DFT results

1. GeZnO2 (space group P4mm, No. 99): LDA volume per atom 14.0 Å³/atom
2. Al4CuCo2Ir (space group R-3m, No. 166): MACE-MPA-0 (machine-learned potential) volume per atom 12.5 Å³/atom
3. Cu3K2RbP2 (space group R-3m, No. 166), +0.75% uniaxial deformation along [11-20]: PET-OMat-S+D3(BJ) (machine-learned potential) volume per atom 22.7 Å³/atom
4. FeZr2Hf4As2 (space group Amm2, No. 38): SOGGA volume per atom 18.2 Å³/atom
5. Sc2Ti2Ir3 (space group R-3m), -1.5% uniaxial strain along [1-100]: PBEsol volume per atom 17.0 Å³/atom
6. Ca4Sr4Ba (space group I4/mmm, No. 139): HSE12s volume per atom 52.5 Å³/atom
7. SnGe4 (space group R-3m): PBEsol volume per atom 25.1 Å³/atom
8. Mg4NiSTe4 (space group I-4): PET-OMat-S (machine-learned potential) volume per atom 30.1 Å³/atom
9. SnAu3Ag (space group C2/c, No. 15): BEEF-vdW volume per atom 20.0 Å³/atom
10. AlAu5Mn (space group P4/mmm, No. 123): HSE06 volume per atom 17.9 Å³/atom
11. In2Al4As3P3 (space group P3m1): PBEsol volume per atom 23.3 Å³/atom
12. V2Ti2C3 (space group C2/m, No. 12), -1.5% (001) biaxial strain: PBEsol volume per atom 10.3 Å³/atom
13. RbLiMoO4 (space group P31c), +1% biaxial strain in the (0001) plane: HSE06 volume per atom 18.7 Å³/atom
14. Sc2HfLa6 (space group C2/m, No. 12), C2/m ordered phase, 33% dissimilar pairs: PBEsol volume per atom 29.6 Å³/atom
15. PdZrBa2O6 (space group Fm-3m, No. 225): MACE-MPA-0 (machine-learned potential) volume per atom 14.4 Å³/atom
16. fct PtFe: PBEsol volume per atom 13.4 Å³/atom; vs observed: volume = 13.80 Å³/atom (diffraction)
17. NiLu2O4 (space group Fmmm, No. 69): PBEsol volume per atom 11.2 Å³/atom
18. ordered Sn0.5Si0.5O2 (space group R3m, No. 160): MACE-MPA-0 (machine-learned potential) (remark: doubtful: the cells may differ in a second way, such as a distortion that only some of them made, so their differences needn't come from the stated change) volume per atom 19.0 Å³/atom
19. AlAgY (space group P6_3/mmc, No. 194): PET-OMat-S (machine-learned potential) volume per atom 21.8 Å³/atom
20. AgCuAlInSe4 (space group I-4): PBEsol+U volume per atom 24.1 Å³/atom
21. Ga2Al4P3Sb3 (space group P-4m2), -2.4% biaxial strain in the (001) plane: PBEsol volume per atom 23.8 Å³/atom
22. NiAs-type BaO (space group P6_3/mmc, No. 194), -2.4% (11-20) biaxial strain: HSE06 volume per atom 19.9 Å³/atom
23. Ga2S2Te (space group Immm, No. 71): r²SCAN volume per atom 23.0 Å³/atom
24. AuNiAg2 (space group P4/mmm, No. 123), at 6 GPa: r²SCAN volume per atom 14.9 Å³/atom